Within PBEsol, geversite (PtSb2) is found to have a DOS near EF (about ±0.4 eV) of 0.176 states/eV per atom, a GH of 61.70 GPa, an E_VRH of 158.3 GPa, an elastic modulus C11 of 235.7 GPa, an elastic modulus C12 of 64.37 GPa and an elastic modulus C44 of 49.42 GPa. In the lab, PtSb2 (Pa-3) shows a C11 of 260 GPa (pyrite, single crystal, 298 K, ultrasonic pulse-echo), a C12 of 68 GPa (pyrite, single crystal, 298 K, ultrasonic pulse-echo) and a C44 of 59 GPa (pyrite, single crystal, 298 K, ultrasonic pulse-echo).
MoAu (Pm-3m) was studied in PBE, where its DOS near EF (about ±0.4 eV) equals 1.417 states/eV per atom and its mixing energy relative to Mo and Au in the Im-3m structure equals 589.1 meV per atom.
Within PBEsol, face-centered cubic Ba is found to have a DOS near EF (about ±0.4 eV) of 1.698 states/eV per atom, a ħω_p (directional average) of 2.924 eV, a (ρλ)_avg over directions of 19.95 10⁻¹⁶ Ω m² and an energy relative to the body-centred cubic (bcc) structure of 15.65 meV per atom.
ScNi2Si2 (Fmmm) was studied in LDA, where its DOS near EF (about ±0.4 eV) equals 0.640 states/eV per atom.
In3Sn (I4/mmm, #139) was studied in PBE (remark: doubtful: the k-mesh, or the interpolation on it, may be too coarse), where its DOS near EF (about ±0.4 eV) equals 0.461 states/eV per atom.
TaTiC2 (P4/mmm) was studied in WC (remark: doubtful), where its DOS near EF (about ±0.4 eV) equals 0.290 states/eV per atom.
fcc Ti was studied in LDA, where its DOS near EF (about ±0.4 eV) equals 1.649 states/eV per atom, its ħω_p (directional average) equals 6.112 eV and its (ρλ)_avg over directions equals 5.144 10⁻¹⁶ Ω m². In the lab, Ti (P63/mmc) shows a plasma energy of 2.52 eV (Drude fit by eye to infrared optical constants).
InSn (P4/mmm, #123) was studied in RPBE, where its DOS near EF (about ±0.4 eV) equals 0.517 states/eV per atom.
Within PBEsol, Ru3OsSi4 (Im-3m, #229) is found to have a DOS near EF (about ±0.4 eV) of 0.153 states/eV per atom, a GH of 123.9 GPa, an E_VRH of 324.9 GPa, a highest Γ-point phonon frequency of the simulation cell of 328.8 cm⁻¹, an energy of mixing ΔE_mix (reference states: OsSi and RuSi, both in space group Pm-3m) of 2.297 meV per atom and a Poisson's ratio (Voigt–Reuss–Hill average) of 0.311.
Within PBEsol, AlB2-type NbB2 (P6/mmm) is found to have a DOS near EF (about ±0.4 eV) of 0.331 states/eV per atom, a GH of 219.9 GPa, an E_VRH of 531.4 GPa, an elastic modulus C11 of 622.1 GPa, an elastic modulus C12 of 120.3 GPa and an elastic modulus C13 of 196.3 GPa. When it is measured, the Young's modulus is 637.43 GPa (293 K).
Within rSCAN, LuTiRu2 (Fm-3m, #225) is found to have a DOS near EF (about ±0.4 eV) of 0.494 states/eV per atom.
Nb (Im-3m) was studied in PBE, where its DOS near EF (about ±0.4 eV) equals 1.395 states/eV per atom.